DFT results

GGA-PBEsol gives a (010)-oriented surface of HfZrS4 in P21/m (7.5 Å thick film) an ionization potential (IP) of 5.60 eV.

GGA-PBEsol predicts that FeCo8Se4S4 in I4/mmm has a formation energy per atom of -0.44 eV atom⁻¹.

DFT-LDA predicts that rock-salt titanium mononitride (remark: doubtful: the k-mesh, or the interpolation on it, may be too coarse) has an average DOS within approximately ±0.4 eV of the Fermi level of 0.391 states/eV per atom.

GGA-PBEsol predicts that a neutral lithium-site vacancy (V_Li) in Li2Ca in Fd-3m (24-atom host supercell) has an average outward relaxation of the first-neighbor shell around the defect of -0.044 Å and a maximum host-atom displacement Δr_max of 0.047 Å.

r²SCAN gives a neutral niobium-site vacancy (V_Nb) in Ta2NbN3 in P-6 (36-site supercell, all Δμ = 0 relative to the elemental phases) (remark: doubtful: it includes the strain energy of another functional's geometry) an energy of formation of 4.19 eV.

DFT-LDA gives Sn2GeCSi8 in Cm (remark: doubtful: it includes the strain energy of another functional's geometry) a formation energy per atom of 0.34 eV atom⁻¹.

GGA-PBEsol gives substitutional tin on the indium site (Sn_In) in InGa2AlO6 in R3 (1 out of 4) a lattice parameter along the a axis of 5.086 Å, a c-axis length of 13.62 Å, a doped-site bond distance d_avg, averaged over the 6 nearest neighbours of 2.170 Å and a relative change in volume per atom of 0.906 %.

PBEsol+D3 predicts that N substituting for O in wurtzite ZnO in P63mc (1 in 18) has a net spin magnetic moment per cell of 0.999 Bohr magnetons and a maximum spin magnetic moment on a single atom of 0.389 Bohr magnetons.

PET-OMat-S (machine-learned potential) gives CeLaH4 in R-3m a formation energy per atom of -0.59 eV atom⁻¹.

GGA-PBEsol predicts that Ga2NP in P3m1 has a lattice parameter along the a axis of 3.502 Å, a c-axis length of 5.844 Å, a D_calc of 4.933 g/cc, a mean NN distance of 2.064 Å and an avg. NN distance (Ga) of 2.024 Å.

WC gives a two-dimensional structure of LaYC2I2 in Cm (2 layers thick) an average DOS within approximately ±0.2 eV of the Fermi level of 0.278 states/eV per atom.

GGA-PBE gives a (10-10)-oriented surface of wurtzite zinc telluride in P63mc (7.5 Å thick film) a surface energy σ of 0.21 J m⁻². Experimentally, ZnTe (F-43m) has a surface energy of 0.56 J/m² ((110) face, fracture energy, fracture experiments).

DFT-LDA predicts that a (100)-oriented surface of CaPd2Ge2 in I4/mmm (6.5 Å thick film) has a work function of 4.24 eV.

DFT-LDA predicts that orthorhombic tin monoselenide in Pnma has a calculated band gap of 0.55 eV. As measured, it has a band gap of 0.8 eV (orthorhombic layered (GeS type), single crystal, 300 K, optical reflectance).

r2SCAN+D4 predicts that substitutional magnesium on the silver site (Mg_Ag) in AgCuIn4 in I422 (25% Mg-doped) has an average DOS within approximately ±0.4 eV of the Fermi level of 0.349 states/eV per atom.

PET-MAD-S 1.6 (machine-learned potential) gives HfTi2N3 in I4/mmm a bulk elastic modulus of 239 GPa.

GGA-PBE predicts that W2GeSi3 in Amm2 (remark: doubtful: it includes the strain energy of another functional's geometry) has a formation energy per atom of -0.21 eV atom⁻¹.

GGA-PBEsol gives a (11-20)-oriented surface of Ga4AlN3P2 in R3m (5.1 Å thick film) a mean NN distance of 2.009 Å, a slab thickness between the outermost nuclei of 4.458 Å and a min. internuclear distance of 1.816 Å.

GGA-PBEsol gives a (100)-oriented surface of TaNbP2 in Imm2 (10.0 Å thick film) a work function of 4.13 eV.

MACE-MPA-0 (machine-learned potential) gives substitutional aluminum on the silicon site (Al_Si) (site 2 of 4) in silicon dioxide in P1 (1 out of 8) a substitution energy E_sub of 1.48 eV.

HSE06@PBE gives a (110)-oriented surface of zinc-blende tin carbide (H-capped slab of thickness 5.4 Å) an electron affinity χ of 2.11 eV.

DFT-LDA gives a (100)-oriented surface of gallium sesquisulfide in Imm2 (7.3 Å thick film) an electron affinity χ of 4.32 eV.

HSEsol predicts that substitutional nitrogen on the oxygen site (N_O) in MgZnO2 in R-3m (-3% biaxial strain in the (0001) plane (cubic {111}), 1 in 14 substituted) has a calculated largest eigenvalue gap in the neighborhood of the Fermi level of 2.847 eV, a calculated E_LUMO − E_HOMO of 1.078 eV, a net spin magnetic moment per cell of 1 Bohr magnetons and a maximum spin magnetic moment on a single atom of 0.458 Bohr magnetons. As measured, Mg0.5Zn0.5O (alloy) has a band gap of 4.5 eV (film).

MACE-MPA-0+D3(BJ) (machine-learned potential) predicts that substitutional bismuth on the molybdenum site (Bi_Mo) (site 3 of 4) in Mo4S7Se in Pm (1 out of 8) has a substitution energy E_sub of 5.98 eV.